{"formula": "wurtzite GaAs", "sg": "P63mc", "case": "+3% biaxial strain in the (11-20) plane, other dimensions held", "xc": "TASK", "computed VBM–CBM gap [eV]": 0.84, "experiment": "GaAs (phase not stated): band gap = 1.43 eV (low-temperature grown)"}
{"formula": "orthorhombic IrGe", "sg": "Pnma", "case": "under an applied pressure of 9 GPa", "xc": "r²SCAN", "computed VBM–CBM gap [eV]": 0.00, "experiment": "IrGe (B13, MnP type, Pnma) at ambient pressure: band gap = 0 eV (a metal, no gap)"}
{"formula": "SnSiO4", "sg": "P312", "case": "P312 order with 88% unlike pairs", "xc": "rSCAN", "computed VBM–CBM gap [eV]": 3.73}
{"formula": "trigonal SnPt2S3Se3", "sg": "P3m1", "xc": "GW (G₀W₀@PBEsol)", "computed VBM–CBM gap [eV]": 0.96}
{"formula": "rhombohedral MgLa4Ag2Zn", "sg": "R-3m", "case": "+1% uniaxial deformation along [0001]", "xc": "HSE06", "computed VBM–CBM gap [eV]": 0.00}
{"formula": "tetragonal AgIn3Sb2Se2", "sg": "P-4m2", "xc": "PBEsol", "computed VBM–CBM gap [eV]": 0.00}
{"formula": "monoclinic HfZrMo4O16", "sg": "C2", "case": "under an applied pressure of 5 GPa", "xc": "PBEsol", "computed VBM–CBM gap [eV]": 2.97}
{"formula": "ilmenite-type ZnSnO3", "sg": "R-3", "case": "-2% uniaxial deformation along [0001]", "xc": "PBEsol", "computed VBM–CBM gap [eV]": 1.43, "experiment": "unstrained ZnSnO3 (R-3): band gap = 3.7 eV (powder, optical absorption)"}
{"formula": "Ag2I4BrCl", "sg": "Pm", "xc": "r²SCAN", "computed VBM–CBM gap [eV]": 1.49}
{"formula": "orthorhombic Pd4Ag5", "sg": "Immm", "case": "using the Pd4Cu5 cell parameters", "xc": "r²SCAN", "computed VBM–CBM gap [eV]": 0.00}
{"formula": "monoclinic Ge7Se6Te", "sg": "C2/m", "xc": "r2SCAN0", "remark": "doubtful", "computed VBM–CBM gap [eV]": 0.83}
{"formula": "Ca2BiNbO6", "sg": "C2/m", "case": "-1% uniaxial strain along [010]", "xc": "DD-r2SCANH", "computed VBM–CBM gap [eV]": 3.34}
{"formula": "trigonal Ta4Mo2C3", "sg": "P3m1", "xc": "HSE06", "computed VBM–CBM gap [eV]": 0.00}
{"formula": "orthorhombic Ag2Al", "sg": "Pmmn", "case": "under biaxial strain of -1.5% in the (001) plane", "xc": "HSE06", "computed VBM–CBM gap [eV]": 0.00}
{"formula": "TaFe7", "sg": "Fm-3m", "case": "on the lattice of TaPd7", "xc": "PBEsol+SOC", "computed VBM–CBM gap [eV]": 0.00}
{"formula": "monoclinic Ca3V2O8", "sg": "C2/m", "case": "-0.75% uniaxial deformation along [010]", "xc": "evGW@r2SCAN", "computed VBM–CBM gap [eV]": 6.99, "experiment": "unstrained Ca3V2O8 (R3c): optical gap = 3.5 eV (fundamental absorption boundary, optical absorption)"}
{"formula": "monoclinic CoNi2Pt3Al6", "sg": "Pm", "case": "using the CoNi2Cu3Al6 cell parameters", "xc": "PBEsol+DMFT", "computed VBM–CBM gap [eV]": 0.00}
{"formula": "Mg2SnSe4", "sg": "I-42m", "xc": "GW (G₀W₀@r2SCAN)", "computed VBM–CBM gap [eV]": 3.36}
{"formula": "triclinic Sc4AsTeSe3", "sg": "P1", "case": "ordered variant in Cm", "xc": "HSE06", "computed VBM–CBM gap [eV]": 0.00}
{"formula": "trigonal NaMgBiI6", "sg": "P312", "xc": "HSE06", "computed VBM–CBM gap [eV]": 3.40}
{"formula": "tetragonal SnH8", "sg": "I-4m2", "case": "under an applied pressure of 1 GPa", "xc": "GLLB-SC", "computed VBM–CBM gap [eV]": 8.75}
{"formula": "monoclinic Ga4Te2SeS", "sg": "Pm", "case": "+1% uniaxial deformation along [010]", "xc": "rev-vdW-DF2", "remark": "doubtful: the cells may differ in a second way, such as a distortion that only some of them made, so their differences needn't come from the stated change", "computed VBM–CBM gap [eV]": 0.17}
{"formula": "cubic Mo3Rh", "sg": "Pm-3n", "xc": "HSE06", "computed VBM–CBM gap [eV]": 0.00}
{"formula": "orthorhombic CuGaSnSe4", "sg": "Imma", "xc": "PBEsol", "computed VBM–CBM gap [eV]": 0.00, "experiment": "CuGaSnSe4 (tetragonal): band gap = 1.42 eV"}